First-principles data

formula, symmetry, system, method, remark, result, measured
ordered Ga0.75Al0.25N, P3m1, "C replacing N (site 1 of 4), on 1 of 16 sublattice sites", PBE, -, calculated widest gap in the density of states around EF 1.952 eV; calculated E_LUMO − E_HOMO 0.000 eV, "Ga0.75Al0.25N (alloy): optical gap 4.2 eV (film, nanostructure, 10 K, approximate absorption edge, waveguide layer in GaN quantum dot heterostructure, photoluminescence excitation)"
In(0001) slab, P63/mmc, d_slab = 13.8 Å, PBEsol, -, density of states N(E) averaged over approximately EF ± 0.2 eV 0.585 states/eV per atom, -
ordered Mg0.5Hg0.5Se, R3m, -, PBE, -, calculated widest gap in the density of states around EF 0.224 eV; calculated E_LUMO − E_HOMO 0.224 eV, -
Na2Be2O3(001) slab, P21/c, d_slab = 12.3 Å, r2SCAN, -, surface energy σ 0.91 J m⁻², -
C54 TiSi2, Fddd, -, r2SCAN+D3(BJ), -, density of states N(E) averaged over approximately EF ± 0.2 eV 0.336 states/eV per atom, -
Si12C10SnGe, Amm2, -, r2SCAN, -, density of states N(E) averaged over approximately EF ± 0.4 eV 0.061 states/eV per atom; ΔE_mix vs. Pmm2 Si6C5Ge and Pmm2 Si6C5Sn 2.562 meV per atom, -
rosiaite-type SrSb2O6, -, -, PBEsol+D3(BJ), -, calculated widest gap in the density of states around EF 2.951 eV; calculated E_LUMO − E_HOMO 2.951 eV, "band gap 5.0 eV (powder, optical)"
Sb2SeTe2, Pm, "two-dimensional (2D) nanosheet, 2 ML", MACE-MPA-0+D3(BJ) (machine-learned potential), -, cleavage energy Ecl 0.46 J m⁻², -
Zn12SeSTe10, P1, -, PBE, -, electron effective mass 0.09 m_0, -
ordered Si2.5Ge0.5C2, Cm, "neutral Ge antisite on the C site (site 3 of 4), 30-site supercell", PBEsol, doubtful, density of states N(E) averaged over approximately EF ± 0.4 eV 0.099 states/eV per atom, -
ordered Al0.5In0.5, P4/mmm, -, SevenNet-0 (machine-learned potential), -, cell volume per atom 22.3 Å3/atom, -
HfPtGe2(010) slab, Pmn21, d_slab = 11.7 Å, PBE, -, WF 3.84 eV, -
InAl2GaAs2Sb2, Pm, -, LDA, doubtful: the gap is so narrow that the bands may be crossed or inverted, calculated band-gap energy 0.10 eV, -
AgAuPdSn(100) slab, Pmn21, d_slab = 7.0 Å, PBEsol, -, surface energy σ 0.91 J m⁻², -
Co3NiGe2, Pm, -, PBEsol, -, net spin moment 0.26 μ_B/atom, -
WMoSe2Te2, P3m1, "Sb substituting for Te (site 3 of 4), 1 in 12", rev-vdW-DF2, -, lattice parameter a 3.414 Å; cell parameter along the c axis 27.08 Å; average distance from the dopant site to its 3 nearest neighbors 2.790 Å; atomic volume change ΔΩ/Ω0 -0.427 %, -